{"formula": "Ni2Si", "sg": "P4/nmm", "case": "(100) surface, 11.9 Å film", "xc": "LDA", "vacuum work function [eV]": 4.97, "experiment": "Ni2Si (Pnma): work function = 4.94 eV"}
{"formula": "Ce2Ni2Al3Si5", "sg": "No. 8", "xc": "PBEsol", "atomic volume [Å^3/atom]": 16.1}
{"formula": "fergusonite LuNbO4(010) slab", "case": "10.8 Å thin film", "xc": "HSE06", "E_vac − E_VBM [eV]": 8.24}
{"formula": "Ag2In2TeS3", "sg": "C2", "xc": "PBEsol", "remark": "doubtful: the gap is so narrow that the bands may be inverted", "CBM effective mass [m0]": 0.05}
{"formula": "ordered GaP0.875As0.125", "sg": "No. 42", "case": "neutral arsenic on the gallium site (site 4 of 4), 32 atoms per supercell", "xc": "HSE06", "calculated largest spacing between adjacent energy levels near the Fermi level [eV]": 0.632, "calculated E_gap (HOMO-LUMO) [eV]": 0.632}
{"formula": "BaCo2P2O8", "sg": "R-3", "xc": "r²SCAN", "a-axis lattice constant [Å]": 4.834, "lattice parameter c [Å]": 23.38, "experiment": "a = 4.855, c = 23.216 Å"}
{"formula": "tetradymite-type Sb2SeTe2", "sg": "No. 166", "case": "germanium substituting for tellurium, 1 of 14 replaced", "xc": "PET-OMAD-S+D3(BJ) (machine-learned potential)", "substitution energy E_sub [eV]": 0.82}
{"formula": "CsReCl6(11-20) slab", "sg": "No. 148", "case": "9.3 Å thin film", "xc": "r²SCAN", "γ_surf [J/m2]": 0.06}
{"formula": "ZrS2", "sg": "No. 166", "case": "2D sheet, 3-layer slab", "xc": "HISS", "CBM effective mass [m0]": 0.49}
{"formula": "Mo2NiAl9", "sg": "P1", "case": "neutral Al-on-Mo antisite (next to 9 Al and 3 Ni), 36-atom cell, from the pure elements", "xc": "PBEsol", "formation energy [eV]": -0.17}
{"formula": "NbWSnS6", "sg": "No. 8", "xc": "rVV10", "enthalpy of formation [eV per atom]": -0.68}
{"formula": "Al6PAs5", "sg": "C2", "xc": "PBEsol", "bulk modulus B0 [GPa]": 75}
{"formula": "NaZn15O16", "sg": "No. 217", "xc": "r²SCAN", "a-axis lattice constant [Å]": 9.138}
{"formula": "TiAu2Al", "sg": "No. 123", "xc": "r²SCAN+rVV10", "net spin moment [μB/atom]": 0.28}
{"formula": "Li2CuTaTe4", "sg": "No. 111", "xc": "LDA", "enthalpy of formation [eV per atom]": -0.46}
{"formula": "wolframite-type ScTaO4", "sg": "P2/c", "case": "Hf substituting for Sc, 1 in 4", "xc": "PBEsol", "substitution energy E_sub [eV]": 1.70}
{"formula": "TiNb(110) slab", "sg": "No. 139", "case": "14.7 Å thin film", "xc": "HISS", "vacuum work function [eV]": 3.35}
{"formula": "Hg2Zn3Se2Te3", "sg": "R3m", "xc": "HSE06", "calculated bandgap energy [eV]": 0.74}
{"formula": "NiGeO3(11-20) slab", "sg": "No. 148", "case": "7.4 Å thin film", "xc": "PBEsol", "net spin moment [μB/atom]": 0.40}
{"formula": "SrRh2O6(11-20) slab", "sg": "No. 162", "case": "7.8 Å thin film", "xc": "HSE06", "net spin moment [μB/atom]": 0.15}
{"formula": "Na3LaCl6", "sg": "R-3", "case": "(11-20) surface, 3.5 Å film", "xc": "HSE06", "E_vac − E_VBM [eV]": 8.03}
{"formula": "Mo4Ni3", "sg": "No. 65", "case": "iron substituting for molybdenum (15-fold site), 1 of 16 replaced", "xc": "r²SCAN", "spin polarisation in the vicinity of the Fermi level [%]": -4.66, "net spin magnetisation per cell [Bohr magnetons]": 8.347, "maximum local spin moment [Bohr magnetons]": 3.056}
{"formula": "beta-CuCNS", "sg": "R3m", "xc": "r²SCAN", "harmonic average of the effective mass of holes over crystal directions [m0]": 0.701}
{"formula": "HfRh2Co", "sg": "No. 123", "case": "neutral hafnium on the cobalt site, 32-atom cell, μi = μi(pure element)", "xc": "rMS-RPBEl", "remark": "doubtful: it includes the strain energy of another functional's geometry", "formation energy [eV]": -0.91}
{"formula": "InGa3Al2N4P2", "sg": "No. 5", "xc": "PBEsol", "remark": "doubtful: it relaxed to a cell whose proportions differ from the given one's by over 8%", "enthalpy of formation [eV per atom]": -0.44}
{"formula": "Ca6AgGa5", "sg": "No. 65", "case": "neutral native calcium interstitial, 36-atom cell, μi = μi(pure element)", "xc": "PBEsol", "remark": "doubtful", "formation energy [eV]": 2.13}
{"formula": "TiS", "sg": "P63/mmc", "case": "(11-20) surface, 4.8 Å film", "xc": "r²SCAN", "electronic density of states near the Fermi level (within about 0.2 eV) [states/eV per atom]": 0.874}
{"formula": "Nb3V", "sg": "No. 225", "xc": "PET-MAD-S 1.6 (machine-learned potential)", "atomic volume [Å^3/atom]": 17.1}
{"formula": "Ba5Nb4O15", "sg": "P-3m1", "xc": "AM05", "calculated largest spacing between adjacent energy levels near the Fermi level [eV]": 2.760, "calculated E_gap (HOMO-LUMO) [eV]": 2.760, "experiment": "band gap = 3.78 eV (powder, diffuse reflectance)"}
{"formula": "Ba2InO3F", "sg": "P4/nmm", "case": "(100) surface, 6.2 Å film", "xc": "optPBE-vdW", "remark": "doubtful: it includes the strain energy of another functional's geometry", "γ_surf [J/m2]": 0.85}
{"formula": "SrV2O6", "sg": "C2/m", "case": "Y substituting for Sr, 1 in 6", "xc": "r²SCAN+D3(BJ)", "net spin magnetisation per cell [Bohr magnetons]": 1, "maximum local spin moment [Bohr magnetons]": 0.173}
{"formula": "Ca3PtGa3Sn2", "sg": "No. 189", "xc": "PET-MAD-S 1.6 (machine-learned potential)", "C44 [GPa]": 44.89, "Poisson's ratio (Hill)": 0.275, "vL (polycrystal) [km/s]": 3.992, "vt (polycrystal) [km/s]": 2.225, "θD from elastic constants [K]": 260.2}